{"compound": "WSTe", "space_group": "P-3m1", "method": "PET-OMAD-S+D3(BJ) (machine-learned potential)", "average volume per atom [Å^3/atom]": 19.6}
{"compound": "Ba3SrF8", "space_group": "Pm-3m", "method": "LDA", "average volume per atom [Å^3/atom]": 17.7}
{"compound": "CeTe3", "space_group": "Cmcm", "method": "rev-vdW-DF2", "average volume per atom [Å^3/atom]": 30.8, "experimental value": "CeTe3 (Ama2): volume 31.13 Å³/atom (diffraction)"}
{"compound": "Pd2BaPAs", "space_group": "P4mm", "method": "PBEsol", "average volume per atom [Å^3/atom]": 20.6}
{"compound": "rock-salt MgS", "space_group": "Fm-3m", "method": "PBE", "average volume per atom [Å^3/atom]": 17.8, "experimental value": "volume 17.61 Å³/atom (diffraction)"}
{"compound": "NiRuGe2", "space_group": "P2_1", "method": "r²SCAN+rVV10", "average volume per atom [Å^3/atom]": 13.3}
{"compound": "Nb4P4SeS3", "space_group": "C2", "method": "SevenNet-0 (machine-learned potential)", "average volume per atom [Å^3/atom]": 17.2}
{"compound": "MoCo3", "space_group": "Pm-3m", "method": "PET-OMat-S (machine-learned potential)", "average volume per atom [Å^3/atom]": 11.5, "experimental value": "MoCo3 (P63/mmc): volume 11.69 Å³/atom (diffraction)"}